First-principles data

## N₃Ti₂Y [P-3m1], in the unit cell of YHf₂N₃
DFT (r2SCAN) results
softest optical mode frequency at q = 0 (negative if unstable): 90.85 1/cm

## ordered Zn₀.₅Cd₀.₅S₀.₂₅Se₀.₂₅Te₀.₅ [Fmm2]
Stillinger-Weber (force field) results
polycrystalline transverse sound velocity: 2.217 km/s
Debye temperature from elastic wave velocities: 245.2 K

## Pt₃S₆Se₂ [P1]
MACE-MPA-0 (machine-learned potential) results
polycrystalline shear modulus in the Voigt-Reuss-Hill approximation: 38.76 GPa
Young's modulus (Voigt–Reuss–Hill average): 97.54 GPa
highest phonon frequency at q = 0 for the cell used in the calculation: 442.6 1/cm
ν_H: 0.258
polycrystalline P-wave velocity: 3.980 km/s
polycrystalline transverse sound velocity: 2.272 km/s

## MgCdZn2O4 [Cmmm]
SevenNet-0 (machine-learned potential) results
enthalpy of formation: -1.57 eV per atom

## MgCd4Se3S2 [C2]
DD-r2SCANH results
theoretical electronic band gap: 2.59 eV

## AsOYZn [P4/nmm]
DFT (r2SCAN) results
enthalpy of formation: -2.05 eV per atom

## Ag, biaxially strained by +1.5% in the (110) plane, cell otherwise fixed
DFT-PBEsol results
electron-phonon resistivity at 300 K: 1.8 uOhm cm
observed: unstrained Ag (Fm-3m): resistivity = 1.6 μΩ cm (300 K)

## Ag₄ScTi₃ [I4mm]
MACE-MPA-0 (machine-learned potential) results
polycrystalline shear modulus in the Voigt-Reuss-Hill approximation: 41.73 GPa
Young's modulus (Voigt–Reuss–Hill average): 110.9 GPa
elastic constant C11: 185.6 GPa
elastic constant C12: 45.73 GPa
elastic constant C13: 96.20 GPa
elastic constant C33: 123.3 GPa

## Si₂Ta [Fddd], +2.25% shear, axes [100] and [001]
DFT-PBEsol results
density of states within about 0.2 eV of the Fermi energy: 0.306 states/eV per atom
strain energy per atom: 3.130 meV per atom
τ: 3.091 GPa

## Ga₆HfMg [P4/mmm]
MACE-MPA-0 (machine-learned potential) results
enthalpy of formation: -0.21 eV per atom

## Au₂CsPSe₄ [I222], at 1.5 gigapascals
SOGGA results
remark: without LO-TO splitting
highest Γ-point phonon frequency: 427 1/cm

## BiBrTe [P6₃mc]
DFT (LDA) results
theoretical electronic band gap: 0.89 eV
observed: BiBrTe (rhombohedral): band gap = 0.62 eV

## CsVI3 [P63/mmc]
hybrid DFT (HSE06) results
remark: not the ground state
theoretical electronic band gap: 3.41 eV

## ordered InSe₀.₇₅S₀.₂₅ [R3m], [11-20] axis strained uniaxially by -1%
RS-DDH results
theoretical lowest direct bandgap: 1.371 eV

## Cu₂S₃Si [Cmc2₁]
PBE0-1/3 results
theoretical lowest direct bandgap: 4.166 eV
observed: Cu2S3Si (Cc): band gap = 2.56 eV (powder)

## CoFeSiTa [F-43m]
BEEF-vdW results
elastic constant C12: 191.5 GPa
elastic constant C44: 104.8 GPa
maximum spin magnetic moment on a single atom: 1.088 Bohr magnetons
ν_H: 0.340
polycrystalline P-wave velocity: 5.654 km/s
polycrystalline transverse sound velocity: 2.784 km/s

## GeLuRu₂Si [Fmm2]
DFT-PBEsol results
mean atomic volume: 16.4 Å3/atom

## CN₄Nb₄V [P-6m2]
DFT-PBEsol results
incompressibility: 325 GPa

## Hf4PdGa [I422]
hybrid DFT (HSE06) results
theoretical electronic band gap: 0.00 eV

## BiCu₂LaO₂S₂ [P4mm]
SevenNet-l3i5 (machine-learned potential) results
enthalpy of formation: -1.37 eV per atom

## CuInSe₃Zn [Cm]
TASK results
remark: doubtful
m_h* (harmonic average over directions): 0.355 m0

## SnPbHf2O6 [R3m]
DFT (LDA) results
remark: doubtful: it includes the strain energy of another functional's geometry
energy of mixing ΔE_mix (reference states: PbHfO₃ and SnHfO₃, both in space group R3c): 4.159 meV per atom

## AsHf₄PTe₄ [C2/m]
DFT (r2SCAN) results
remark: doubtful: it includes the strain energy of another functional's geometry
energy of mixing ΔE_mix (reference states: Hf₂PTe₂ and Hf₂AsTe₂, both in space group R-3m): 0.744 meV per atom

## TaNb2B6 [R-3m]
PBEsol+DMFT results
long-time d-shell moment in the paramagnet (maximum over sites): 0.037 Bohr magnetons
largest equal-time local magnetic moment of any d shell: 1.677 Bohr magnetons
quasiparticle mass enhancement factor m*/m_b: 1.044

## ordered CdSe₀.₆Te₀.₄ [Imm2], biaxially strained by +1.6% in the (010) plane, cell otherwise fixed
bond-order (force field) results
softest optical mode frequency at q = 0 (negative if unstable): 44.37 1/cm

## ordered LuIn₀.₅Ga₀.₅N₂ [Amm2]
HSE12s+SOC results
remark: without LO-TO splitting
highest Γ-point phonon frequency: 636 1/cm

## NSc₂ [R-3m]
r2SCAN+rVV10 results
remark: doubtful: it includes the strain energy of another functional's geometry
enthalpy of formation: -1.48 eV per atom

## PbN3Cl [P21/m]
HISS results
theoretical electronic band gap: 4.18 eV

## Al₂As₃Ga [I-4m2]
GFN1-xTB (tight binding) results
mean atomic volume: 22.4 Å3/atom

## O₇P₂Sr₂ [C2/m], +1.12% shear, axes [001] and [010]
DFT-PBEsol results
strain energy per atom: 0.186 meV per atom
τ: 0.364 GPa

## N₃Sc₂Zr [Immm], [010] axis strained uniaxially by -1%
SevenNet-l3i5 (machine-learned potential) results
softest optical mode frequency at q = 0 (negative if unstable): 167.7 1/cm

## ScAlN2 [R-3m], -0.8% uniaxial strain along [11-20]
SCAN+rVV10 results
theoretical electronic band gap: 1.11 eV